Calculated properties

Crystal	Space group	System	lab value	Theory	Remark	Result
MgGeF6	Fm-3m	on the lattice of MgTiF6	-	HSE06	-	theoretical band gap 7.91 eV
HfSeTe	C2/m	-	-	r2SCAN+D3(BJ)	-	atomic volume 28.3 A^3/atom
Al$_{2}$Ir$_{6}$Zn$_{3}$Zr	Immm	-	-	LDA	doubtful: it includes the strain energy of another functional's geometry	formation energy referenced to the Fm$\bar{3}$m phases of Ir$_{2}$ZnAl and Ir$_{2}$ZnZr -8.982 meV per atom
Co$_{2}$Fe$_{2}$NiPt$_{3}$	Fmmm	-	-	r2SCAN	-	atomic volume 13.1 A^3/atom
Sn$_{2}$TaTi$_{3}$	P$\bar{3}$m1	-	-	HSE06	-	theoretical band gap 0.00 eV
ordered Ta$_{0.5}$Nb$_{0.5}$GeSi	Amm2	-	-	r2SCAN	-	formation energy per atom -0.28 eV/atom
Al$_{2}$Mo	P4/mmm	-	-	PBEsol	-	(ρλ)_ab 14.90 10⁻¹⁶ Ω m²; ρ$_{0λ}$ along c 16.65 10⁻¹⁶ Ω m²
AuH$_{2}$I$_{4}$Rb	I222	in the RbAgH$_{2}$I$_{4}$ lattice	-	MACE-MPA-0 (machine-learned potential)	-	min. optical phonon freq. at Γ (imag. as negative) -42.37 cm^-1
TaAs$_{2}$ (tantalum diarsenide)	P4/nmm	-	-	WC	-	near-Fermi-level density of states (DOS, window half-width ≈ 0.2 eV) 0.353 states/eV per atom
AgGaTe2	I-42d	-	formation enthalpy = -140.2 kJ/mol	r2SCAN	-	formation energy per atom -0.34 eV/atom
MgWRh2	P4/mmm	-	-	r2SCAN	-	atomic volume 14.7 A^3/atom
Li2TlGaTe4	I-4	-	-	HSE06	-	theoretical minimum direct energy gap 1.747 eV
MgSn$_{5}$	P$\bar{6}$m2	-	-	HSE06	-	theoretical band gap 0.00 eV
ZnTe (zinc telluride)	F$\bar{4}$3m	uniaxial strain ε = -1.2% along [001]	unstrained ZnTe (F-43m): volume = 28.08 Å³/atom (diffraction)	PBEsol	-	atomic volume 27.8 A^3/atom
GaTaO4	C2/m	-	-	vdW-DF	-	hole effective mass (harmonic mean over directions) 2.894 m0
RhSn$_{2}$	I4/mcm	under biaxial strain of +1% in the (110) plane	-	HSE06	-	near-Fermi-level density of states (DOS, window half-width ≈ 0.2 eV) 0.307 states/eV per atom; strain energy per atom 2.864 meV per atom; ⟨σ$_{∥}$⟩ (tension positive) 2.257 GPa
AlLaPt	P4/nmm	-	-	r2SCAN+SOC	-	atomic volume 22.1 A^3/atom
CuIn$_{2}$Pd	P4/mmm	-	-	vdW-DF-cx	-	theoretical band gap 0.00 eV
rhombohedral indium monoselenide	-	-	band gap = 1.32 eV (rhombohedral, indirect)	B1WC	-	theoretical band gap 1.10 eV
As$_{3}$Cd$_{2}$KMg$_{2}$	R$\bar{3}$m	-	-	mBEEF	-	m$_{e}$* 0.06 m0
chalcopyrite-type zinc silicon phosphide	-	uniaxial strain ε = -3% along [110]	-	r2SCAN	-	strain energy per atom 8.434 meV per atom; uniaxial tensile stress (negative in compression) -4.831 GPa
Cd$_{2}$CsKPo$_{2}$S	Cm	-	-	PBEsol	doubtful	static dielectric constant 12.9
NbWRhAl	P4mm	-	-	OFR2	-	near-Fermi-level density of states (DOS, window half-width ≈ 0.2 eV) 0.768 states/eV per atom; ⟨v$_{F}$⟩ 3.107 10⁵ m/s
beta-cristobalite silica	I$\bar{4}$2d	shear strain of +4.5% between the [110] and [001] directions	unstrained SiO2 (P42/mnm): optical gap = 8.75 eV (single crystal, 290 K, optical absorption threshold)	TPSS	-	theoretical minimum direct energy gap 5.965 eV